r2SCAN+rVV10 with HSE06 band edges run on Fm-3m CaO(100) on I41/amd TiO2(112) finished: valence offset (film less substrate) = 2.60 eV, conduction offset (film less substrate) = 4.32 eV
r²SCAN run on tantalum germanide Ta₈Ge [No. 139] finished: volume = 17.7 Å³/atom
the RPA on formation and cohesion (on r2SCAN's orbitals) run on D023 ZrAl3 [I4/mmm] finished: cohesive energy by the RPA = 4.42 eV per atom
r2SCAN+rVV10 run on TeO3 [P-31c] finished: calculated band gap = 1.46 eV [measured: TeO3 (VF3-type rhombohedral (phase I, beta-TeO3), R-3c): band gap = 3.25 eV (powder)]
r2SCAN+rVV10 run on ML BiOCl/Pb(111) finished: unrelaxed work of separation = 0.294 J/m², spacing = 3.34 Å, work function of the contact = 3.80 eV, change of vacuum level on adding the sheet = 0.525 eV
r2SCAN+rVV10 with HSE06 band edges run on ZnSe(110)/LaRhO₃(100) stack, coincidence cell 2 finished: valence offset (film less substrate) = -0.318 eV, conduction offset (film less substrate) = -0.123 eV
r2SCAN+rVV10 run on FeSn(101̄0)/TiO₂(101) [P4₂/mnm] (remark: this method failed a lab check: work of separation) finished: work of separation = 1.23 J/m²
HSE06 with r2SCAN's spin-orbit shift run on 1L-In2Se3-tet/1L-SiH finished: calculated lower sheet's gap = 2.91 eV, calculated upper sheet's gap = 1.50 eV
r2SCAN+rVV10 run on Fm-3m TiN(100) on Pm-3m ScF3(100) finished: shortest distance across = 2.08 Å, interface dipole = -1.43 eV
r²SCAN run on amorphous SiO₂/HfO₂ with a mixed-oxide dipole layer (75% Po, 25% Lu) (remark: a learned potential made the glass) finished: added thickness = 2.98 Å, energy per cation from its crystalline oxide = -0.031 eV
r2SCAN+rVV10 run on Ru(101̄0)/BaF₂(110) (remark: this method failed a lab check: work of separation) finished: work of separation = 0.915 J/m²
a dielectric-dependent hybrid + SOC run on β-Ga₂O₃–β-Ga₁.₇₅Al₀.₂₅O₃ heterointerface grown on β-AlGaO₃(010) finished: electron barrier from the first layer into the second = 0.248 eV, calculated first layer's gap = 5.23 eV, calculated second layer's gap = 5.47 eV